First-principles data

orthorhombic Ti$_4$WO$_{11}$ (titanium tungsten oxide) (space group Pmm2) by HSE → computed E$_{gap}$ 0.69 eV
rhombohedral LiO$_2$ (lithium oxide) (space group R-3m) by r²SCAN (remark: the magnetic order is undecided) → magnetization M 0.00 Bohr magnetons per atom
monoclinic TlTaO$_3$ (thallium tantalum oxide) (space group C2/m), (001) surface by r²SCAN → E$_{vac}$ − E$_{VBM}$ 5.66 eV
rhombohedral Sc$_3$ON (space group R-3) by r²SCAN → shear modulus G 65 GPa, E-modulus 169 GPa
wurtzite ZnTe by HSEsol → computed lowest direct bandgap 2.27 eV, computed band gap including spin-orbit coupling 1.95 eV, density 5.73 g/cm^3, energy relative to competing phases 5 meV atom⁻¹ [measured: ZnTe (P63mc): band gap = 2.3 eV (nanostructure, micro-photoluminescence of single nanowires at room temperature); ZnTe (zincblende, F-43m): density = 5.72 g/cm³ (300 K)]
tetragonal Ba$_2$NbVO$_6$ (barium niobium vanadium oxide) (space group I4/mmm) by r2SCAN+U → magnetization M 0.00 Bohr magnetons per atom
tetragonal NaAgF$_4$ (sodium silver fluoride) (space group I4/mcm), gap: G0W0, wavelength: 193, thickness: 500 by G0W0 from r2SCAN → computed G₀W₀ quasiparticle gap to which the spectrum is aligned 5.18 eV
trigonal Sc$_2$CF$_2$ (space group P-3m1) by r²SCAN → bulk modulus 70 GPa
orthorhombic Sr$_6$CoAl$_2$Ta$_3$O$_{18}$ (space group Immm), (011) surface, treated as non-magnetic by r2SCAN+rVV10 → E$_{vac}$ − E$_{VBM}$ 5.14 eV
tetragonal Li$_2$MgNb$_4$Ru$_4$Ge$_4$ (space group P-42m) by HSE → magnetization M 0.00 Bohr magnetons per atom
4H-SiC by PBEsol, with HSE06's band energies → acoustic-mode share of the resistance to electron transport, to the nearest 5 percent 20 %, electron momentum relaxation time 250 fs, μ$_e$ (best axis, full e–ph matrix elements) 1400 cm²/Vs, magnitude of the thermoelectric power α for electron doping of 10¹⁸ cm⁻³ within that model 400 μV/K, DOS effective mass m*$_d$ of electrons with HSE06 band energies 0.76 m_e, μ$_e$ ⊥ c (tetragonal, trigonal or hexagonal) 1200 cm²/Vs
hexagonal TiTa$_4$N$_6$ (titanium tantalum nitride) (space group P6$_3$22) by GGA-PBEsol → E$_f$ -1.45 eV atom⁻¹
Cs3SrBiZrTe3 (space group P21/c) by r²SCAN → E$_f$ -1.16 eV atom⁻¹
cubic MoRuGe (molybdenum ruthenium germanide) (space group F-43m) by HSE → computed lowest direct bandgap 0.82 eV
xenotime YPO$_4$, (310) surface by r2SCAN+rVV10 → γ$_{surf}$ 1.13 J/m^2
tetragonal Cu$_2$InBSe$_4$ (space group I-4) by r²SCAN → κ$_L$ along a at 300 K (BTE, r2SCAN) 3.34 W/(m·K), lattice thermal cond. κ$_{latt}$ ∥ b (T = 300 K, r2SCAN, Boltzmann eq.) 3.34 W/(m·K), lattice thermal conductivity along the c axis at 300 K (BTE, r2SCAN) 3.23 W/(m·K), Λ at κ$_{cum}$/κ$_L$ = 0.5 (r2SCAN phonon BTE, 300 K) 70.4 nm, isotopically pure average lattice thermal conductivity at 300 K (r2SCAN, BTE) 3.37 W/(m·K), fractional four-phonon contribution to the inverse lifetime of heat-carrying phonons at 300 K from Boltzmann transport theory at the r2SCAN level 11.2 %